Simulation summary

L12 FePd3 (Pm-3m); r2SCAN; V/N 14.4 Å^3/atom
Na3Ba7Pt2 (Cmmm); r2SCAN; V/N 50.8 Å^3/atom
CaMgSi (Pnma); r2SCAN; V/N 22.8 Å^3/atom; vs measured: volume = 22.93 Å³/atom (296 K, diffraction)
CuP2 (P21/c); r2SCAN; V/N 16.0 Å^3/atom; vs measured: volume = 16.14 Å³/atom (diffraction)
Hf2CuAl3 (R-3m); r2SCAN; V/N 16.4 Å^3/atom
Sm16WZn7Sb32 (I-42m); r²SCAN+rVV10; V/N 26.9 Å^3/atom
Ga2GeSiSb2 (P3m1); r²SCAN+rVV10; V/N 26.0 Å^3/atom
CuIn3P2Te2 (Cmm2); r2SCAN; V/N 27.9 Å^3/atom
Sc6Zr2N (P-3m1); r2SCAN; V/N 21.7 Å^3/atom
Ba2CeMnO5 (Cmc21); r²SCAN+U; V/N 16.6 Å^3/atom
Mg4In2N (I41/amd); r2SCAN; V/N 18.1 Å^3/atom
NaH2As3O9 (P-1); r²SCAN+rVV10; V/N 11.3 Å^3/atom; vs measured: volume = 11.56 Å³/atom (diffraction)
SmBiS3 (Pnma); r²SCAN+rVV10; V/N 23.8 Å^3/atom
1T-HfTe2 (P-3m1); r²SCAN+D4; V/N 31.5 Å^3/atom
LaMg4Ir (Pmma); r2SCAN; V/N 23.4 Å^3/atom
Sc3AlN (Pm-3m); r2SCAN; V/N 17.1 Å^3/atom